HSEsol run on K3W2Cl9 (No. 176) finished: magnetic moment per atom = 0.00 μ_B/atom
PBEsol+DMFT at 600 K run on rhombohedral CrCl3 (R-3), double counting: following, kelvin: 600 finished: share of the density of states projected onto magnetic ions at the poorer edge of that gap = 68 %
r2SCAN run on ScReZn (No. 63) finished: shear modulus = 68 GPa, modulus of elasticity in tension = 179 GPa
r²SCAN+U+rVV10 run on layered Li2MnO3 (C2/m) finished: heat of formation = -2.20 eV atom⁻¹; vs observed: formation enthalpy -1230 kJ/mol, or -2.13 eV/atom (powder, quoted experimental value)
r2SCAN run on Zr2Tl (No. 140) finished: ρ_calc = 9.19 g/cc, decomposition energy ΔE_d (compound minus competing phases) = 104 meV/atom, atomisation energy per atom = 4.56 eV atom⁻¹, DOS at the Fermi level = 0.94 per eV per atom
r²SCAN+rVV10 run on SrI2 (No. 141) finished: magnetic moment per atom = 0.00 μ_B/atom
HSE06 run on CsRbSe (I4/m) finished: theoretical direct gap E_g^dir = 2.53 eV
PBEsol+U+V run on SrCoMnThO6 (No. 2), element: Co finished: average linear-response Hubbard U = 8.35 eV, mean extended Hubbard parameter V for metal–ligand pairs (linear response) = 0.97 eV, d-projected weight at the valence-band maximum (VBM) within PBEsol+U+V = 12 %
r2SCAN run on Cu3Fe2AlO6 (No. 12) finished: volume = 10.8 Å³/atom
r2SCAN run on CsHClF (Ima2) finished: heat of formation = -1.98 eV atom⁻¹
PBE run on RbLaSe4 (P4/nbm) finished: ρ_calc = 4.82 g/cc, decomposition energy ΔE_d (compound minus competing phases) = 8 meV/atom, atomisation energy per atom = 3.80 eV atom⁻¹
r2SCAN run on BaSrV2O6 (No. 123) finished: bulk elastic modulus = 191 GPa